First-principles data

crystal; space group; system; method; remark; result; lab value
Sc3WN; Pm-3m; (211) surface; DFT (r2SCAN); -; surface formation energy 1.47 J/m2; -
CoNi3Si8; I4/mmm; spin-orbit: if heavy; DFT (r2SCAN); -; "electrical resistivity due to phonon scattering at 300 K in the direction of highest conductivity (r²SCAN plus any spin-orbit coupling correction) 6.76 μΩ·cm; ρ_max/ρ_min over directions (r2SCAN, SOC-corrected where applicable) 1.02; r2SCAN Ziman electron-phonon resistivity at 77 K, SOC-corrected where applicable 0.63 μΩ·cm; (1/ρ)(dρ/dT) of the phonon-limited resistivity at 300 K in r2SCAN with any SOC correction 0.420 % per K; Drude transport lifetime τtr at T = 300 K 31.0 fs; ħω_p (r²SCAN) 4.81 eV"; -
BaCu2SiTe4; P3121, #152; -; r2SCAN+rVV10; -; "theoretical density 5.65 g/cc; E_hull (compound itself excluded from the hull) 24 meV/atom; cohesive energy 3.76 eV/atom"; -
Ca3H3Cl; P4/nmm, #129; start: r²SCAN; G₀W₀@r2SCAN; -; "G0W0 quasiparticle lifetime of electrons 2 eV above the Fermi level 3.3 fs; G0W0 electron inelastic mean free path at 2 eV 0.7 nm; hot-hole lifetime at 2 eV (G0W0) 0.7 fs; hole λ_inel (2 eV, G₀W₀) 0.2 nm; G0W0 electron inelastic mean free path at 5 eV 0.2 nm"; -
InP8N14; Imm2, #44; -; hybrid DFT (HSE06); -; "theoretical density 3.14 g/cc; E_hull (compound itself excluded from the hull) -1 meV/atom"; -
Er3Hg2Bi; P-3m1; -; a learned potential, on a structure that the potential relaxed and DFT didn't; -; "MLIP-relaxed volume (no DFT relaxation) 25.07 Å3/atom; MLIP formation energy (MLIP-relaxed structure, no DFT relaxation) -0.620 eV/atom; machine-learned force field energy above the hull of competing phases (MLFF-optimised geometry, not optimised by DFT) 112 meV/atom"; -
MgAgAl; Cmcm, #63; (110) slab; DFT (r2SCAN); -; work function Φ 4.02 eV; -
CoSi3; Im-3, #204; -; time-dependent r2SCAN; -; TDDFT principal electron energy-loss peak position 18.6 eV; -
Nd3Ni2TaO9; P21/c; -; r2SCAN+U; 4f levels left out; calculated Eg^dir 3.56 eV; -
Ac2Cu2O5; Pbam, #55; -; r2SCAN+U; -; bulk modulus 144 GPa; -
In4Sb3P; Pmm2; (100) surface; r2SCAN+rVV10; -; surface formation energy 0.58 J/m2; -
Be2PoTe; R3m, #160; -; r2SCAN+rVV10; -; formation energy per atom -0.28 eV/atom; -
YTa3O6; P63/mcm, #193; -; DFT (r2SCAN); -; "shear modulus μ 118 GPa; Young modulus 291 GPa"; -
ScMo2C2H; Immm, #71; (011) slab; DFT (PBEsol); -; surface formation energy 2.31 J/m2; -
InV7O18; R32, #155; -; r2SCAN+U; -; bulk modulus 39 GPa; -
RbNbS2; P63/mmc, #194; -; r2SCAN+rVV10, without spin-orbit coupling, averaged at 300 K, over all directions; -; average hole effective mass 0.49 mₑ; -
Nb5TcNi2B6; Amm2, #38; -; DFT (r2SCAN); -; volume per atom 10.9 Å3/atom; -
Ta2O3Cl3; Amm2; -; hybrid DFT (HSE06); -; formation energy per atom -2.23 eV/atom; -
Ge31Si; I-43m; wavelength: 940, thickness: 600, diameter: 5, bias: 1.2, gap: HSE06, bands: hse06; a photodiode's simulation (drift-diffusion, with HSE06's gap and carriers and r2SCAN's spectrum); -; "photodiode f_3dB 154.94 GHz; photodiode quantum efficiency (QE) at 940 nm 78 %; bandwidth-efficiency product 120.98 GHz; saturation photocurrent per unit area 69779.5 A/cm²"; -
Cu3InS4; I-42m, #121; -; r2SCAN+rVV10; -; magnetic moment 0.00 Bohr magnetons per atom; -
AlCl3 (aluminium trichloride); R-3c, #167; -; DFT (r2SCAN); -; volume per atom 20.4 Å3/atom; AlCl3 (C2/m): volume = 22.09 Å³/atom (diffraction)
double perovskite Sr2TiMoO6; Fm-3m, #225; (331) slab; DFT (r2SCAN); -; surface formation energy 1.57 J/m2; -
InS (indium(II) sulfide); P63/mmc, #194; -; HSE06+D3; -; formation energy per atom -0.63 eV/atom; InS (Pnnm): formation enthalpy = -138.1 kJ/mol, or -0.7157 eV/atom (298.15 K)
ScBe2; P6/mmm; (11-22) surface; DFT (r2SCAN); perhaps lowered by a distortion; surface formation energy 1.59 J/m2; -
cristobalite-type BPO4; I-4; -; r2SCAN+rVV10; -; bulk modulus 67 GPa; bulk modulus = 56 GPa (powder, high-pressure X-ray diffraction)
TlLa2VMo2O12; P4/nbm, #125; -; DFT (r2SCAN); -; "theoretical density 5.71 g/cc; E_hull (compound itself excluded from the hull) 52 meV/atom; cohesive energy 6.01 eV/atom"; -
Fe3Pt; Immm, #71; (110) slab; DFT (r2SCAN); -; surface formation energy 2.22 J/m2; -
CoRu3Sb9Te3; R3, #146; -; DFT (r2SCAN); -; volume per atom 25.0 Å3/atom; -
MgTe; F-43m; temperature: 300; r2SCAN+rVV10; -; "largest eigenvalue of κ_lat (r2SCAN, phonon BTE, T = 300 K) 15.37 W/(m·K); isotopically pure average lattice thermal conductivity at 300 K (r2SCAN, BTE) 16.14 W/(m·K); relative weight of four-phonon processes in the scattering of heat-conducting phonons at 300 K (r2SCAN Boltzmann transport) 17.8 %; κ-weighted median phonon MFP (r2SCAN, BTE, 300 K) 122.6 nm; κph,a (300 K, r2SCAN BTE) 15.37 W/(m·K); lattice contribution to the thermal conductivity along b at 300 K (Boltzmann transport, r2SCAN meta-GGA) 15.37 W/(m·K)"; -
LaAg8In3; I41/amd, #141; -; DFT (r2SCAN); -; magnetic moment 0.00 Bohr magnetons per atom; -
MgIr2Ga2Sn; P63/mmc, #194; -; a learned potential, on a structure that the potential relaxed and DFT didn't; -; "MLIP-relaxed volume (no DFT relaxation) 16.26 Å3/atom; MLIP formation energy (MLIP-relaxed structure, no DFT relaxation) -0.348 eV/atom; machine-learned force field energy above the hull of competing phases (MLFF-optimised geometry, not optimised by DFT) 136 meV/atom"; -
PrTaO4 (praseodymium orthotantalate); C2/c, #15; -; first-order quasi-harmonic phonons in HSE06 (with r2SCAN's k-mesh correction); -; "HSE06 volume at 300 K including vibrational effects 13.66 Å3/atom; absolute ratio of negative- to positive-Grüneisen mode contributions to thermal expansion at 300 K (HSE06) 0.00 %"; -